compound  symmetry  system  functional  computed band gap [eV]  expt.
KCON  R-3c  -  hybrid DFT (HSE06)  6.32  -
LiHgSbS3  Cc  -  hybrid DFT (HSE06)  2.18  -
Au2GeS3  Cmc2_1, no. 36  -  DFT (r2SCAN)  0.84  -
KH2Cl3  Imm2  -  r2SCAN+rVV10  6.34  -
TlLaCd2Se4  P-3m1, no. 164  -  DFT (r2SCAN)  1.17  -
stannous iodide (SnI2)  Pmmn, no. 59  start: r²SCAN  GW (G0W0 from r2SCAN)  2.20  SnI2 (C2/m): band gap 2.4 eV
γ-Sr2GeSe4  -  -  hybrid DFT (HSE06)  2.71  band gap 2.0 eV (optical)
P2S  P3_121, no. 152  -  hybrid DFT (HSE06)  1.68  -
Sr8H8I5Br3  P4mm, no. 99  -  r2SCAN+rVV10  3.69  -
calcium yttrium aluminate (CaYAlO4)  I4mm, no. 107  -  DD-r2SCANH with spin-orbit coupling  6.35  -
Ba3Lu2O5Te  P4/mmm  -  hybrid DFT (HSE06)  3.00  -
LiRhSeS  P3m1, no. 156  -  hybrid DFT (HSE06)  1.68  -
Mo2CCl2  P-3m1, no. 164  -  hybrid DFT (HSE06)  0.55  -
Ba2LaSbO6  R-3, no. 148  -  hybrid DFT (HSE06)  5.86  -
barium indium tantalate (Ba2InTaO6)  Fm-3m, no. 225  -  hybrid DFT (HSE06)  5.95  -
trilithium niobate (Li3NbO4)  Cmcm, no. 63  -  DFT (r2SCAN)  5.53  -
TlPbSCl  Cmcm, no. 63  -  hybrid DFT (HSE06)  1.68  -
K2Pb2O3  R-3m  -  hybrid DFT (HSE06)  2.37  -
KSrNi4As4  Cmmm, no. 65  -  r2SCAN+rVV10  0.00  -
Zn2ScNbO6  R3, no. 146  -  hybrid DFT (HSE06)  4.89  -
ThRuBi  F-43m, no. 216  -  DFT (PBEsol)  0.00  -
Au3Sc2InO6  P6_3/mcm, no. 193  -  hybrid DFT (HSE06)  2.64  -
BaYAgS3  Cmcm  -  DFT (r2SCAN)  1.99  -
GeBrF  Pna2_1, no. 33  -  hybrid DFT (HSE06)  4.32  -